TiNb₂C₃ (C2/c, no. 15) by r2SCAN meta-GGA → net magnetic moment 0.00 μB/atom
Sr₂RuH₆ (Fm3̄m, no. 225) by r2SCAN meta-GGA → bulk modulus 53 GPa
LiZrVO₄ (Imma, no. 74) by r2SCAN+U+rVV10 → volume 11.6 Å³/atom
GaAl₃N₄ (Pm, no. 6) by r2SCAN meta-GGA → formation energy -1.39 eV/atom
As4S5 (P21/m), (021) surface by r2SCAN+rVV10 → surface energy 0.20 J/m2
MgZnS₂ (Pna2₁, no. 33) by HSE06 hybrid DFT → computed least direct gap 4.03 eV
VMoO5 (P4/n) by r2SCAN+U+rVV10 → density 4.25 g/cm³, energy above competing phases 21 meV/atom
Mg₂SeS (R3m, no. 160) by diffusion Monte Carlo on cohesion (with LDA's fixed nodes, against r2SCAN) → correction by diffusion Monte Carlo to the cohesive energy -0.04 eV per atom
KY(CO3)2 (C2/c) by r2SCAN meta-GGA → formation energy -2.32 eV/atom
Mn₂Ga (I4/mmm, no. 139) by r2SCAN meta-GGA → largest atomic moment 3.68 μB, magnetisation 0.00 T, size of the spin polarisation at Fermi level 0.00 %, lead of parallel spins over the best other order -23 meV per magnetic atom; vs observed: Mn2Ga (phase not stated): saturation magnetisation = 0.59 T (298 K)
PbO₂ (plumbic oxide) (I4̄2d, no. 122) by r2SCAN meta-GGA → volume 21.0 Å³/atom; vs observed: PbO2 (P42/mnm): volume = 13.88 Å³/atom (diffraction)
CaCd₃O₄ (Cmmm, no. 65) by HSE06 hybrid DFT → computed band gap 1.59 eV